[PBE0] ordered Sc0.6Al0.4N [#166]: calculated max. energy gap near E_F = 2.228 eV, calculated E_LUMO − E_HOMO = 2.228 eV
[PW91] TiMo intermetallic [#65], (100) slab, 11.1 Å film (remark: doubtful): DOS at the Fermi level = 1.315 states/eV per atom
[r2SCAN] SnMgO2 [P21/m], neutral Sn interstitial, 32-atom cell: calculated max. energy gap near E_F = 0.598 eV, calculated E_LUMO − E_HOMO = 0.368 eV
[RPBE] Al2O3 (aluminum oxide) [#148], (11-20) slab, 4.8 Å film: ionization potential (IP) = 6.88 eV
[PBEsol] ordered Mg0.5Zn0.5Se(110) [#123], 10.9 Å film (remark: doubtful: it includes the strain energy of another functional's geometry): surface energy γ = 0.36 J/m^2
[r2SCAN] RhCo4 intermetallic [#87], (110) slab, 11.9 Å film: near-Fermi-level density of states (DOS, window half-width ≈ 0.2 eV) = 0.783 states/eV per atom, spin polarization near E_F = -66.70 %, largest single-site spin moment (m_max) = 2.168 μB
[MACE-MPA-0 (machine-learned potential)] ordered Mo0.5W1.5Pt3Au3 [#107]: ΔE_f = 0.29 eV per atom
[PBEsol] rock-salt vanadium carbide(001), 16.5 Å film: surface energy γ = 1.51 J/m^2 [expt.: VC (Fm-3m): mean surface energy = 1.35 J/m²]
[PBE] ordered Ta0.25Nb0.75C [#221] (remark: doubtful: the k-mesh, or the interpolation on it, may be too coarse): near-Fermi-level density of states (DOS, window half-width ≈ 0.4 eV) = 0.349 states/eV per atom
[MACE-MPA-0 (machine-learned potential)] PtNiGe2 (platinum nickel germanide) [#11]: average volume per atom = 15.4 A^3/atom
[PBEsol] GeAsSe, neutral missing Se atom in a sheet, 24-atom cell: geometric thickness (center to center of the outermost atoms) = 3.387 Å, mean radial displacement of the defect's first coordination shell (positive outward) = -0.236 Å, greatest distance moved by any host atom = 0.399 Å
[r2SCAN] FeNiB (iron nickel boride), thin film exposing the (010) face, about 8 Å thick ({100} on the underlying tetragonal axes), with Mn for the outermost Fe: near-Fermi-level density of states (DOS, window half-width ≈ 0.2 eV) = 0.406 states/eV per atom, spin polarization near E_F = -45.42 %, largest single-site spin moment (m_max) = 3.473 μB
[HSE06] MgO (magnesium oxide), thin film exposing the (001) face, about 10 Å thick: calculated smallest direct gap = 4.965 eV
[SevenNet-0 (machine-learned potential)] rutile-type silica(101), 6.8 Å film: surface energy γ = 1.56 J/m^2 [expt.: SiO2 (phase not stated): mean surface energy = 0.287 J/m² (surface free energy in vacuo)]
[PBEsol] SnSe2 (tin diselenide), neutral missing Sn atom in a sheet, under +0.5% of biaxial strain in its plane, 36-atom cell, Se-rich (remark: doubtful: it includes the strain energy of another functional's geometry): E_f = 2.33 eV
[r2SCAN] ZnTe (zinc telluride) [#119], Cl substituting for Te, under +1.2% of biaxial strain in the (001) plane, 25% Cl: calculated max. energy gap near E_F = 1.410 eV, calculated E_LUMO − E_HOMO = 0.000 eV [expt.: undoped ZnTe (F-43m): band gap = 2.26 eV]
[PET-OMAD-S (machine-learned potential)] MoTe2 (molybdenum ditelluride) [#11] (remark: doubtful: it includes the strain energy of another functional's geometry): ΔE_f = -0.24 eV per atom [expt.: formation enthalpy = -84 kJ/mol (powder, 298.15 K, quoted from O'Hare and Hope)]
[r2SCAN] α-NiS [P63/mmc], (10-10) surface, 6.0 Å film (remark: doubtful): near-Fermi-level density of states (DOS, window half-width ≈ 0.2 eV) = 0.472 states/eV per atom
[WC] ordered Ge1.5Si1.5N4 [#6], neutral missing Ge atom (site 2 of 3), 42-atom cell: total magnetic moment per cell = 4 μB, largest single-site spin moment (m_max) = 1.003 μB
[WC] ordered Ta0.5Nb0.5C(110) [#123], 8.9 Å film (remark: doubtful): near-Fermi-level density of states (DOS, window half-width ≈ 0.2 eV) = 0.422 states/eV per atom
[r2SCAN0] B20 CoGe [P213]: calculated band gap = 0.00 eV [expt.: band gap = 0 eV (metallic, no gap)]
[r2SCAN+rVV10] Ni3Au2Cd3 [Pmmm], neutral Cd vacancy (next to 4 Au, 4 Cd and 4 Ni), 32-atom cell: near-Fermi-level density of states (DOS, window half-width ≈ 0.4 eV) = 0.631 states/eV per atom
[r2SCAN] In2AlP2As [#156], Te substituting for As, 1 in 4 (remark: doubtful): substitution energy E_sub = 1.08 eV
[LDA] BaSrTiSnO6 [#216], La substituting for Ba, 1 in 4: lattice parameter a = 7.935 Å, average distance from the dopant site to its 12 nearest neighbors = 2.727 Å, volume change per atom = -0.448 %
[optB88-vdW] ordered WS1.25Se0.75 [#156], Ta substituting for W (site 4 of 4), 1 in 12 (remark: doubtful): total magnetic moment per cell = 0.000 μB, largest single-site spin moment (m_max) = 0.000 μB
[PET-OMat-S (machine-learned potential)] Ba2Mg4Pb3Sb [P-4m2]: average volume per atom = 31.0 A^3/atom
[PBEsol] diamond-cubic germanium(110), 4.0 Å film, hydrogen-capped: calculated smallest direct gap = 2.059 eV
[PBEsol] CuNi5O8 (copper nickel oxide) [#216]: average volume per atom = 9.3 A^3/atom
[PET-OMat-S (machine-learned potential)] NbV2SnO8 [Immm]: VRH shear modulus G = 89.14 GPa, VRH-averaged elastic modulus E = 229.4 GPa, Γ-point frequency of the computational cell's topmost phonon branch = 704.2 cm⁻¹, Poisson's ratio (Voigt–Reuss–Hill average) = 0.287, aggregate compressional wave velocity V_P = 7.492 km s⁻¹, v_t (polycrystal) = 4.096 km s⁻¹
[PBE] LiRhAl2 intermetallic [#225], (110) slab, 10.6 Å film: work function φ = 4.28 eV
[PBEsol+D3(BJ)] ordered In0.5Ga0.5P0.25Sb0.375As0.375 [#5] (remark: doubtful: it includes the strain energy of another functional's geometry): formation energy referenced to the Pmm2 phases of In2Ga2PAs3 and In2Ga2PSb3 = 8.662 meV/atom
[PBE+D3(BJ)] 14H-CdI2 [P3m1], sheet, 3 layers: energy of cleavage = 0.22 J/m^2